At the HSE06@PBE level, the (11$\bar{2}$0) facet of InAl$_2$N$_3$ [P3m1] (9.8 Å film) shows a calculated band gap E$_g$ of 2.16 eV.

According to GGA-PBE, the (110) facet of chalcopyrite copper aluminium ditelluride (8.6 Å film) has a calculated band gap E$_g$ of 0.99 eV. Measurements on bulk CuAlTe2 (chalcopyrite, I-42d) find a band gap of 2.06 eV (300 K).

According to optB88-vdW, the (0001) facet of ilmenite-type lithium metaniobate (9.5 Å film) has a calculated band gap E$_g$ of 3.93 eV. In experiments on bulk LiNbO3 (trigonal, R3c), the band gap is 4.0 eV.

At the GGA-PBEsol level, the (100) facet of NbAs$_2$ (niobium diarsenide) [C2/m] (12.2 Å film) shows a calculated band gap E$_g$ of 0.00 eV. Experimentally, bulk NbAs2 (C2/m) has a band gap of 0 eV (a metal, no gap).

At the GGA-PBE level, a sheet of PtS$_2$ (platinum disulphide) [P$\bar{3}$m1] (3 layers) shows a calculated band gap E$_g$ of 0.58 eV. When PtS2 (1T layered, P-3m1) is measured, the band gap is 1.03 eV (few layers, film, 3.8 nm, 77 K, STS).

According to rev-vdW-DF2, a sheet of BN (boron nitride) [P$\bar{6}$m2] (1 layer) has a calculated band gap E$_g$ of 4.29 eV. When BN (P-6m2) is measured, the optical gap is 6.15 eV (nanostructure, 1 layer, 4 K, deep-UV reflectance contrast).

According to revPBE, the (010) facet of CdIn [Cmmm] (18.9 Å film) has a calculated band gap E$_g$ of 0.00 eV.

At the HSE03 level, the (001) facet of orthorhombic barium difluoride [Pnma] (8.0 Å film) shows a calculated band gap E$_g$ of 7.38 eV. Measurements on bulk BaF2 (phase not stated) find a band gap of 10.75 eV (4.2 K, direct, from n = 1, 2 exciton series extrapolation, exciton series in ε2).

According to HSEsol, ilmenite TiFeO3 [R-3] has a calculated band gap E$_g$ of 1.74 eV.

According to GGA-PBEsol, the (001) facet of Mg$_2$MnB$_6$ [C2/m] (6.1 Å film) has a calculated band gap E$_g$ of 0.00 eV.

At the HSE06@PBE level, a sheet of MgHgI4 [P21/m] (2 layers) shows a calculated band gap E$_g$ of 2.71 eV.

According to HSEsol, SrPbRu$_2$O$_6$ [I$\bar{4}$2m] has a calculated band gap E$_g$ of 0.00 eV.

According to HSE06@PBE, Li$_2$CaSiO$_4$ (lithium calcium orthosilicate) [I$\bar{4}$2m] has a calculated band gap E$_g$ of 7.22 eV.

At the DFT-LDA level, the (110) facet of sinoite (disilicon dinitride oxide) (18.7 Å film) shows a calculated band gap E$_g$ of 3.72 eV.

At the GGA-PBE level, CdSiAs$_2$ (cadmium silicon diarsenide) [R3m] shows a calculated band gap E$_g$ of 0.00 eV. As measured, CdSiAs2 (I-42d) has a band gap of 1.6 eV.

According to PBEsol0, WO3 [Pm-3m] has a calculated band gap E$_g$ of 2.30 eV. In the lab, WO3 (monoclinic, P21/c) shows a band gap of 2.61 eV (powder, UV-vis diffuse reflectance).